orthorhombic AlB7P8 (space group Pmm2, no. 25); rev-vdW-DF2; mean atomic volume: 16.9 Å^3/atom
rhombohedral Li2TaNbO6 (space group R3, no. 146); DFT (PBEsol); mean atomic volume: 10.5 Å^3/atom
trigonal InGaAlAs3 (space group P3m1, no. 156); DFT (PBEsol); mean atomic volume: 24.6 Å^3/atom
theta-alumina (space group C2/m, no. 12), (001) in-plane biaxial strain of -2%; DFT (PBE); mean atomic volume: 9.4 Å^3/atom [observed: unstrained Al2O3 (C2/m): volume = 9.37 Å³/atom (diffraction)]
A15 niobium-germanium (space group Pm-3n, no. 223), (110) in-plane biaxial strain of -1%; PET-OMat-S (machine-learned potential); mean atomic volume: 17.1 Å^3/atom [observed: unstrained Nb3Ge (Pm-3n): volume = 17.25 Å³/atom (diffraction)]
CoNiSi4 (space group R-3m), -1.6% biaxial strain in the (11-20) plane; DFT (PBE); mean atomic volume: 12.7 Å^3/atom
cubic ordered In0.75Ga0.25P (space group P-43m, no. 215); r2SCAN meta-GGA; mean atomic volume: 24.3 Å^3/atom
orthorhombic AlB7As8 (space group Fmm2, no. 42); PBE+D3(BJ); mean atomic volume: 18.4 Å^3/atom